Q: What does DFT-r2SCAN give for InVP2I2 (space group No. 6) (remark: doubtful: the gap is so narrow that the bands may be crossed or inverted)?
A: The calculated energy gap is 0.11 eV.

Q: What does DFT-PBE give for InGa3As2Sb2 (space group No. 35) ((001) plane strained biaxially by +2%, remaining dimensions unchanged)?
A: The calculated energy gap is 0.00 eV.

Experiment gives SnSe (Pnma) a band gap of 0.9 eV (orthorhombic).
Q: What does optB88-vdW give for alpha-SnSe (space group Pnma)?
A: The calculated energy gap is 0.59 eV.

Q: What does DFT-r2SCAN give for Fe5CoPtNi (space group No. 123) (uniaxial strain ε = +1.6% along [010])?
A: The calculated energy gap is 0.00 eV.

Measurements on In0.5Ga0.5N (alloy, wurtzite, P63mc) find a band gap of 1.75 eV (film, 295 K, optical absorption).
Q: What does DFT-PBEsol give for InGaN2 (space group No. 186) (external pressure of 6 GPa)?
A: The calculated energy gap is 0.36 eV.

Q: What does HSE06@PBE give for aluminum tantalate (space group No. 36) (under biaxial strain of +2.25% in the (001) plane)?
A: The calculated energy gap is 4.55 eV.

In experiments on YScO3 (phase not stated), the band gap is 5.8 eV (film, co-sputtered on Ge).
Task: estimate the DFT-PBEsol result for yttrium scandate (space group No. 156) (external pressure of 4.5 GPa).
Answer: calculated energy gap 3.73 eV

Task: estimate the DFT-HSE06 result for BaHfTi2O7 (space group Imma).
Answer: calculated energy gap 4.07 eV